When Ni3Pd in Pmm2 is calculated with DFT (LDA), the volume is 11.3 Å3/atom.
We ran DFT-PBE on baddeleyite-type TiO2 in P21/c ((001) in-plane biaxial strain of +1.6%) and found that its volume is 10.2 Å3/atom. In experiments on unstrained TiO2 (P21/c), the volume is 8.68 Å³/atom (diffraction).
When PbSi4C3Ge2 in P3m1 is calculated with GFN1-xTB (tight binding), the volume is 16.1 Å3/atom.
We ran DFT-PBE on Ge3Si3N8 in P-6 and found that its volume is 11.6 Å3/atom.
We ran DFT-PBE on CaFe2Ga3 in Cmcm and found that its volume is 17.1 Å3/atom.
When HfN in P63/mmc ((0001) in-plane biaxial strain of -1%) is calculated with DFT-PBE, the volume is 11.5 Å3/atom. Experimentally, unstrained HfN (Fm-3m) has a volume of 11.53 Å³/atom (diffraction).
We ran CHGNet 0.3.0 (machine-learned potential) on CuPt in P4/mmm (under 1.5 GPa pressure) and found that its volume is 13.8 Å3/atom.
When LiAgCl2 in R-3m (under uniaxial strain of +0.8% in the [1-100] direction) is calculated with DFT-PBEsol, the volume is 18.5 Å3/atom.